| crystal | space group | case | method | volume [Å³/atom] | measured |
|---|---|---|---|---|---|
| Pd3Co | P63/mmc | - | PET-OMat-S (machine-learned potential) | 14.4 | - |
| Ga5As2Sb3 | R-3m | - | PET-OMAD-S (machine-learned potential) | 21.3 | - |
| Ba2NiP2 | I4/mmm | at 1 GPa | PET-OMat-S (machine-learned potential) | 30.8 | - |
| Ag2InSbSe4 | F222 | - | SevenNet-0 (machine-learned potential) | 24.0 | - |
| CoIrAl | F-43m | - | r2SCAN | 15.9 | - |
| Y4Pd3Pt | P4/mmm | - | r2SCAN | 21.3 | - |
| wurtzite indium antimonide | - | under uniaxial strain of +1.2% in the [0001] direction | LDA | 33.4 | unstrained InSb (F-43m): volume 33.98 Å³/atom (diffraction) |
| MgAl2GeO6 | R-3 | - | HSE06 | 9.9 | - |
| V3PtB4 | Pmmm | -3% isotropic strain within the (001) plane | PBEsol | 9.1 | - |
| Zr2CoPdSi2 | C2/m | - | HSE06 | 15.4 | - |
| Mg2ScAs2 | P-3m1 | - | HSE06+D3(BJ) | 19.6 | - |
| β-aluminum titanate | - | under uniaxial strain of -1% in the [001] direction | PBEsol | 10.1 | - |
| Ga5N2PSb2 | R3m | external pressure of 5 GPa | PBEsol | 18.1 | - |
| cubic rubidium calcium fluoride | - | - | SevenNet-0 (machine-learned potential) | 18.5 | volume 17.56 Å³/atom (diffraction) |
| Ta2AuAl | I4/mmm | - | LDA | 16.2 | - |
| α-PbO2-type magnesium hydride | - | under uniaxial strain of +0.8% in the [010] direction | TM | 9.6 | unstrained MgH2 (P42/mnm): volume 10.27 Å³/atom (diffraction) |
| SbSeI | Pnma | +0.75% biaxial strain in the (001) plane | r²SCAN+D3(BJ) | 32.3 | unstrained SbSeI (Pnma): volume 31.15 Å³/atom (diffraction) |
| ferroelectric lithium tantalate | R3c | under uniaxial strain of +1% in the [1-100] direction | PET-OMAD-S (machine-learned potential) | 10.6 | unstrained LiTaO3 (R3c): volume 10.56 Å³/atom (diffraction) |
| Mn3Co4Ge | Fmmm | - | r2SCAN | 11.5 | - |
| Zr3Ta2AlC2 | P3m1 | - | PBEsol | 16.2 | - |
| Mo2Ni | I4/mcm | +0.8% isotropic strain within the (001) plane | SOGGA | 13.7 | - |
| Mo3VS8 | P-6m2 | -1.5% isotropic strain within the (0001) plane | rev-vdW-DF2 | 17.2 | - |
| La2Ag2ZnCd | P-3m1 | - | r2SCAN | 24.5 | - |
| CuScSe2 | P3m1 | - | r2SCAN | 21.0 | - |